GGA-PBEsol run on orthorhombic silver telluride (Ag2Te) (Cmce) finished: DOS within ~0.2 eV of EF = 0.108 states/eV per atom, G_Hill = 11.37 GPa, modulus of elasticity (Hill average) = 32.32 GPa, relative energy E_rel (reference: P21/c structure) = 61.57 meV per atom, Poisson's ratio νH in the Hill approximation = 0.421, longitudinal sound speed in the polycrystalline material = 3.157 km s⁻¹
PBE0@PBE run on gamma-silicon nitride (Fd-3m), under an applied pressure of 6 GPa finished: computed energy gap = 5.52 eV; vs experiment: Si3N4 (cubic spinel, Fd-3m) at ambient pressure: band gap 4.8 eV (powder, soft X-ray absorption and emission spectroscopy)
GGA-PBE run on NaLaZr2O6 (I-42m), +1% biaxial strain in the (001) plane finished: a = 5.783 angstrom, unit-cell parameter c = 8.319 angstrom, ρ = 5.256 g/cm³, mean nearest-neighbor separation = 2.194 angstrom, min. Na–1NN distance = 2.688 angstrom, d_max from Na to its first coordination shell = 2.892 angstrom
r²SCAN run on zirconium ditelluride (ZrTe2), nanosheet finished: DOS within ~0.2 eV of EF = 0.167 states/eV per atom
GFN1-xTB (tight binding) run on anatase TiO2 (I41/amd), +2.4% biaxial strain in the (001) plane, other dimensions held finished: total energy per atom referenced to zero strain = 12.17 meV per atom, mean in-plane stress σ∥ (positive = tensile) = 7.430 GPa
GGA-PBE run on hexagonal ZrRh3B2 (P6/mmm) finished: formation energy per atom = -0.63 eV atom⁻¹
PET-OMat-S+D3(BJ) (machine-learned potential) run on InAlSn2O6 (R3), +0.5% biaxial strain in the (0001) plane finished: total energy per atom referenced to zero strain = 0.508 meV per atom, mean in-plane stress σ∥ (positive = tensile) = 1.328 GPa
rVV10 run on trigonal WNbS2Te2 (P3m1), ε_[11-20] = -2%, uniaxial finished: ⟨ε⊥⟩ = 0.432 %
PBE+D3(BJ) run on TiReSe4 (P-6m2), on the lattice of WReSe4 (remark: doubtful) finished: maximum local spin moment = 0.259 Bohr magnetons
SevenNet-l3i5 (machine-learned potential) run on monoclinic SnCSiO6 (P2) finished: formation energy per atom = -1.60 eV atom⁻¹
GGA-PBE run on tetragonal NaLaVO4 (I4mm), AFM, alternating (110) planes finished: volume = 12.8 A^3/atom
r²SCAN run on tetragonal Sb5AlAs6 (P-4m2), under an applied pressure of 6 GPa finished: volume = 26.2 A^3/atom
SevenNet-0 (machine-learned potential) run on tetragonal SnSi2CO8 (P-4m2) finished: volume = 17.5 A^3/atom
revTPSS run on rhombohedral Hf5B4N (R-3m) finished: DOS within ~0.2 eV of EF = 0.381 states/eV per atom
GW (G₀W₀@LDA) run on trigonal HfSnSSe3 (P3m1), biaxially strained by +2% in the (0001) plane finished: computed energy gap = 0.89 eV
r²SCAN run on tetragonal La2Pd3IrSn4 (P4mm) (remark: doubtful: it includes the strain energy of another functional's geometry) finished: formation energy per atom = -0.85 eV atom⁻¹
GGA-PBEsol run on trigonal LaYAl2O6 (P-3m1) finished: a = 3.570 angstrom, unit-cell parameter c = 11.32 angstrom, ρ = 5.020 g/cm³, mean nearest-neighbor separation = 1.944 angstrom
PBE0@PBE run on indium(III) iodide (InI3), nanosheet finished: valence band maximum below the vacuum level = 7.32 eV
SevenNet-l3i5+D3(BJ) (machine-learned potential) run on SrCdAsCl (Pmm2) (remark: doubtful) finished: G_Hill = 18.54 GPa, modulus of elasticity (Hill average) = 49.62 GPa, Poisson's ratio νH in the Hill approximation = 0.338, longitudinal sound speed in the polycrystalline material = 3.865 km s⁻¹, polycrystalline shear wave velocity = 1.913 km s⁻¹, θD from the mean sound velocity = 217.4 K
PET-OMat-S (machine-learned potential) run on rhombohedral NbMoAl10 (R-3), ε_[0001] = -3%, uniaxial finished: volume = 15.8 A^3/atom
r²SCAN run on zirconium disulfide (ZrS2), nanosheet, -1.5% equibiaxial in-plane strain finished: computed energy gap = 1.39 eV
GGA-PBEsol run on rhombohedral PZT 50/50 (Pb2ZrTiO6) (R3m) finished: formation energy per atom = -2.45 eV atom⁻¹
PW91 run on TiCoSi (P-62m) finished: DOS within ~0.2 eV of EF = 0.756 states/eV per atom
GGA-PBE run on manganese aluminum boride MAB phase, AFM, alternating (100) planes finished: net spin moment = 0.00 μB/atom